{"compound": "cubic Li-Ir-Cd compound Li₂IrCd", "space_group": "No. 216", "method": "r2SCAN", "remark": "without LO-TO splitting", "maximum zone-center phonon frequency (no LO-TO splitting) [cm-1]": 372}
{"compound": "h-BN", "space_group": "No. 194", "system": "pressurized to 2 GPa", "lab value": "BN (P63/mmc) at ambient pressure: volume = 9.04 Å³/atom (diffraction)", "method": "LDA", "volume [Å3/atom]": 8.3}
{"compound": "As4S4TeSe", "space_group": "Imm2", "system": "-1.5% uniaxial strain along [100]", "method": "rev-vdW-DF2", "volume [Å3/atom]": 26.5}
{"compound": "HfTaAlC", "space_group": "P-3m1", "method": "r2SCAN", "volume [Å3/atom]": 15.3}
{"compound": "hexagonal SnSiC₂", "space_group": "No. 186", "system": "[11-20] axis strained by +1.5%, remaining dimensions unchanged", "method": "PBEsol", "reciprocal of the direction-averaged inverse hole effective mass [m_e]": 0.493, "strain energy [meV per atom]": 2.812, "longitudinal stress in uniaxial tension (+) or compression (−) [GPa]": 4.830}
{"compound": "monoclinic Sc₂InBN₄", "space_group": "No. 10", "method": "PBEsol", "remark": "doubtful: the gap is so narrow that the bands may be inverted", "reciprocal of the direction-averaged inverse hole effective mass [m_e]": 0.633}
{"compound": "rhombohedral ZrHfS₄ (zirconium hafnium sulfide)", "space_group": "No. 166", "method": "PBEsol", "volume [Å3/atom]": 18.3}
{"compound": "tetragonal Hf₄ZrN₅ (hafnium zirconium nitride)", "space_group": "No. 87", "method": "PET-OMAD-S (machine-learned potential)", "Hill shear modulus [GPa]": 153.5, "E_VRH [GPa]": 385.4, "elastic modulus C11 [GPa]": 532.0, "elastic modulus C12 [GPa]": 149.7, "elastic modulus C13 [GPa]": 105.7, "elastic modulus C33 [GPa]": 579.1}
{"compound": "trigonal NbWMo₂S₈ (niobium tungsten molybdenum sulfide)", "space_group": "No. 156", "system": "-1% isotropic strain within the (0001) plane", "method": "PBE+D3(BJ)", "near-Fermi-level density of states (DOS, window half-width ≈ 0.4 eV) [states/eV per atom]": 0.187, "strain energy [meV per atom]": 3.416, "mean in-plane stress (negative in compression) [GPa]": -2.920}
{"compound": "tetragonal NbVO₄ (niobium vanadium oxide)", "space_group": "No. 119", "system": "pressurized to 5 GPa", "method": "PBEsol", "volume [Å3/atom]": 11.3}
{"compound": "orthorhombic Ru-Ni-Cu-Al compound Ru₃NiCuAl₃", "space_group": "No. 38", "system": "-0.5% isotropic strain within the (001) plane", "method": "PBE", "near-Fermi-level density of states (DOS, window half-width ≈ 0.2 eV) [states/eV per atom]": 0.931, "strain energy [meV per atom]": 0.766, "mean in-plane stress (negative in compression) [GPa]": -1.856}
{"compound": "2H-Si", "system": "+3.6% isotropic strain within the (0001) plane", "lab value": "unstrained Si (Fd-3m): volume = 20.02 Å³/atom (300 K, diffraction)", "method": "SevenNet-0 (machine-learned potential)", "volume [Å3/atom]": 21.5}
{"compound": "hexagonal WC", "space_group": "No. 187", "method": "revPBE", "near-Fermi-level density of states (DOS, window half-width ≈ 0.2 eV) [states/eV per atom]": 0.143}
{"compound": "orthorhombic HfTiSi₄ (hafnium titanium silicide)", "space_group": "No. 22", "method": "PBE", "heat of formation [eV per atom]": -0.50}
{"compound": "CuZnO2", "space_group": "P3m1", "method": "SevenNet-0 (machine-learned potential)", "volume [Å3/atom]": 12.1}
{"compound": "η2-AlCu", "space_group": "C2/m", "system": "+1.6% uniaxial strain along [100], other dimensions held", "method": "EAM (force field)", "strain energy [meV per atom]": 2.954, "longitudinal stress in uniaxial tension (+) or compression (−) [GPa]": 4.357}